Simulation summary

According to DFT-PBEsol, orthorhombic Mo2Ti2N3 (space group Cmmm) has a volumetric mass density of 7.50 g/cm³, a formation energy ΔE_cp relative to the most competing phases of 110 meV per atom and a Fermi-level density of states of 0.52 per eV per atom. At the DFT (r2SCAN) level, tetragonal CrY2O6 (space group P4_2/nnm) shows an incompressibility of 134 GPa. According to hybrid DFT (HSE06), RbTaTeO6 (space group P2/c) has an E_form of -2.00 eV per atom. At the DFT (r2SCAN) level, a (0001)-oriented hexagonal Ni3CsS4 surface (space group P6/mmm) (slab: large) shows an OH adsorption energy (r2SCAN) of 1.05 eV, an OOH adsorption energy (r2SCAN) of 4.41 eV and a r²SCAN relative adsorption energy ΔΔE_ads(OH − OOH) of -3.36 eV. According to DFT (r2SCAN), a (11-22)-oriented hexagonal NbP surface (space group P-6m2) has a workfunction of 3.90 eV. At the hybrid DFT (HSE06) level, monoclinic LuK3H6 (space group P2_1/c) shows a cell volume per atom of 19.4 Å^3/atom. At the DFT (r2SCAN) level, Sr2InPaO6 (space group P21/c) shows an E_form of -3.14 eV per atom. According to r2SCAN, without spin-orbit coupling, at 300 K, tetragonal ZrGeO4 (space group I4_1/a) has an electron DOS mass of 3.87 mₑ and a density of states effective mass of holes m_dh of 9.22 mₑ. In the lab, CaO (Fm-3m) shows a band gap of 7.0 eV. At the DFT (r2SCAN) level, hexagonal CaO (space group P6_3/mmc) shows a calculated band gap of 3.63 eV. According to r2SCAN+rVV10, tetragonal CsB3H (space group I4/mmm) has a G-modulus of 23 GPa and a tensile modulus of 59 GPa. At the DFT-PBEsol level, a neutral vacant titanium site in tetragonal Ga2AgTi7 (space group P4/mmm) shows a vacancy-induced Δμ_tot of 0.00 μB. According to RPBE, monoclinic Al2In2PtPd7 (space group Pm) (remark: −0.97 eV on another face) has a RPBE-calculated adsorption energy E_ads for CO of -1.25 eV. According to DFT (r2SCAN), trigonal W15Li13N28 (space group P-3) has a net magnetization of 0.00 μ_B/atom. At the DFT (r2SCAN) level, tetragonal W7Ti2N10 (space group P4/mmm) shows an E_form of -0.76 eV per atom. At the DFT (r2SCAN) level, a neutral vacant oxygen site in tetragonal Ta2BaLi2O7 (space group I4/mmm) shows a vacancy-induced Δμ_tot of 0.00 μB. According to DFT (r2SCAN), cubic InCu2Th (space group Fm-3m) has a net magnetization of 0.00 μ_B/atom. According to DFT (r2SCAN), rhombohedral VZrC2 (space group R-3m) has a cell volume per atom of 10.9 Å^3/atom. At the DFT (r2SCAN) level, the (100) surface of Co3OsIr2 (space group Amm2) (slab: large) shows a H2O adsorption energy (r2SCAN) of -0.77 eV, a NH3 adsorption energy (r2SCAN) of -1.39 eV and a r²SCAN relative adsorption energy ΔΔE_ads(H2O − NH3) of 0.62 eV. According to r2SCAN+rVV10, tetragonal PaLa2 (space group I4/mmm) has a calculated band gap of 0.00 eV. According to r2SCAN+U, Ac2CoHfO6 (space group P21/c) has a max. atomic moment of 2.63 μB, a volume magnetization μ_0M of 0.00 T and a min(E_non-FM) − E_FM of -3 meV per magnetic atom. According to DFT (r2SCAN), hexagonal W3InTe3 (space group P6_3/m) has an incompressibility of 38 GPa. At the r2SCAN+rVV10 level, a (2 1 0)-oriented cubic BiK3Te3 surface (space group P2_13) shows a surface energy per unit area of 0.35 J m⁻². At the DFT (r2SCAN) level, cubic Ga7Co16Hf6 (space group Fm-3m) shows an incompressibility of 154 GPa. According to DFT (r2SCAN), orthorhombic In3CaGeN5 (space group C222_1) has a net magnetization of 0.00 μ_B/atom. According to hybrid DFT (HSE06), monoclinic BiGeSe2I (space group C2/m) has a calculated band gap of 0.90 eV. At the r2SCAN+rVV10, without spin-orbit coupling, over all directions level, trigonal TiYSbO6 (space group P312) shows an electron band mass of 1.16 mₑ. Experiment gives MoO3 (orthorhombic, Pnma) a density of 4.71 g/cm³. Experiment gives MoO3 (rhombic, Pnma) a cohesive energy of 5.5367 eV per atom (0 K). At the r2SCAN+rVV10 level, MoO3-II shows a volumetric mass density of 4.84 g/cm³, a formation energy ΔE_cp relative to the most competing phases of 25 meV per atom and an energy of cohesion of 5.68 eV per atom. According to PBEsol+U+V, trigonal FeNi7Ge8Te8O48 (space group P-3) (element: Fe) has a mean U_LR of 7.85 eV, an average intersite interaction V with the ligands from linear-response theory of 1.08 eV and a d character of the VBM (PBEsol+U+V) of 2 %. As measured, SiS2 (I-42d) has a volume of 21.34 Å³/atom (diffraction). At the DFT (r2SCAN) level, monoclinic SiS2 (space group C2) shows a cell volume per atom of 32.2 Å^3/atom. At the HSE06+D3 level, tetragonal AlRbTe2 (space group I-42d) shows an E_form of -0.87 eV per atom. At the DFT (r2SCAN) level, rhombohedral Ti5K2N7 (space group R-3m) (face: (0 1 14)) shows an average surface energy γ_avg of the Wulff particle of 0.81 J m⁻², a fraction of the Wulff shape covered by the predominant {hkl} family of 74 %, a flatness of the equilibrium crystal shape of 1.45, an elongation of the equilibrium morphology of 1, a sphericity of the Wulff shape of 0.83 and an energy of formation of a 5 nm nanocrystal of -1.397 eV per atom. At the r2SCAN+rVV10 level, rhombohedral Hf4NaN5 (space group R-3m) shows a G-modulus of 117 GPa and a tensile modulus of 289 GPa.